Crystal, Symmetry, System, experiment, Method, Remark, V/N [Å3/atom]
Rb2SnZn2Te4, C2/m, -, -, r2SCAN+SOC, -, 35
Pt3Pd2Cu, P-3m1, -, -, r2SCAN+SOC, -, 15
wurtzite BAs, P63mc, -, BAs (F-43m): volume = 13.63 Å³/atom (diffraction), GGA-PBEsol, -, 14
orthorhombic silicon disulfide, -, +1.5% axial strain in the [100] direction, unstrained SiS2 (Ibam): volume = 24.65 Å³/atom (diffraction), DFT-LDA, doubtful: it relaxed to a cell whose proportions differ from the given one's by over 8%, 23
cesium bromide, P63/mmc, -, -, PET-OMAD-S (machine-learned potential), -, 46
Po3Se2S4, P1, -, -, HSE06+D3(BJ), -, 26
KO2Cl, C2/c, -, "KO2Cl (Cmcm): volume = 18.07 Å³/atom (293 K, diffraction)", GGA-PBEsol, -, 21
kesterite-type copper nickel tin sulfide, -, -, -, r²SCAN, -, 19
Ba2TaO4, I4/mmm, under 2 GPa, -, HSE, -, 16
In2Ga2N3As, Pm, -, -, DFT-LDA, -, 16
Cu2TlAlSeS3, P1, -, -, HSE, -, 21
InTaTe4, P2/c, -, -, r²SCAN, -, 32